First-principles data

When α-FeSO4 (space group Cmcm) (-1.2% uniaxial strain along [100]) is calculated with DFT-PBE, the longest distance from O to its first shell of neighbours is 1.512 Å and the mean transverse strain is 0.501 %.

We ran DFT-r2SCAN on cubic LiPdGa2 (space group #225) and found that its lattice constant a is 6.108 Å, its density is 7.369 g/cm³, its mean distance to the nearest neighbour is 2.645 Å, its shortest distance from Pd to its first shell of neighbours is 2.645 Å and its longest distance from Pd to its first shell of neighbours is 2.645 Å. As measured, it has a = 6.055 Å (diffraction).

When tetragonal Sr3Mn2O5F2 (space group #139) is calculated with PBE+U, the magnetic moment is 0.00 μB per atom.

When AuAl (space group P21/m) is calculated with revPBE+D3(BJ) (remark: doubtful: it relaxed to a cell whose proportions differ from the given one's by over 8%), the density of states within about 0.2 eV of the Fermi level is 0.203 states/eV per atom.

When NiCdGe8 (space group C222) is calculated with DFT (LDA), the density of states within about 0.2 eV of the Fermi level is 0.394 states/eV per atom.

We ran SevenNet-0 (machine-learned potential) on cubic strontium hafnium oxide (ε = +1.6% along [110], all other strain components zero) and found that its energy relative to the unstrained cell is 3.226 meV/atom and its uniaxial stress, positive in tension is 4.499 GPa.

We ran MACE-MPA-0 (machine-learned potential) on trigonal MnFe5Se6 (space group #164) (under biaxial strain of +2.4% in the (0001) plane) and found that its volume is 16.8 Å³ per atom.

When LuBO3 (space group Pnma) (at 3 GPa) is calculated with DFT-PBEsol, the density is 7.993 g/cm³ and the mean distance to the nearest neighbour is 1.524 Å. As measured, LuBO3 (phase not stated) at ambient pressure has a density of 6.9 g/cm³.

We ran PW91 on monoclinic ordered W0.25Mo0.75 (space group #10) (under biaxial strain of -3% in the (001) plane) and found that its density of states within about 0.2 eV of the Fermi level is 0.591 states/eV per atom.

We ran DFT-PBEsol on monoclinic InAlGa2As2P2 (space group #6) and found that its density is 4.516 g/cm³, its mean distance to the nearest neighbour is 2.415 Å, its lattice constant a is 6.571 Å, its lattice constant b is 3.980 Å, its lattice constant c is 6.931 Å and its β of the conventional cell is 90.13 °.

When monoclinic GeSi2 (space group #8) (ε = +2% along [100], all other strain components zero) is calculated with GFN1-xTB (tight binding), the energy relative to the unstrained cell is 3.810 meV/atom and the uniaxial stress, positive in tension is 2.603 GPa.

When trigonal NiAgIn (space group #156) (under uniaxial strain of +1% in the [1-100] direction) is calculated with rSCAN, the density of states within about 0.2 eV of the Fermi level is 0.458 states/eV per atom.

We ran DFT-PBE on orthorhombic Ba3Ti2PbO9 (space group #38) and found that its calculated band gap is 1.22 eV.

We ran PET-MAD-S 1.6 (machine-learned potential) on monoclinic Al4AsPSb2 (space group #6) and found that its formation energy is -0.43 eV per atom.

When orthorhombic Na3Sr2VO6 (space group #70) is calculated with PBE+U, the volume is 14.0 Å³ per atom.

We ran GFN1-xTB (tight binding) on rhombohedral Si7C3Ge4 (space group #160) (under biaxial strain of -3% in the (0001) plane) and found that its calculated band gap is 0.00 eV.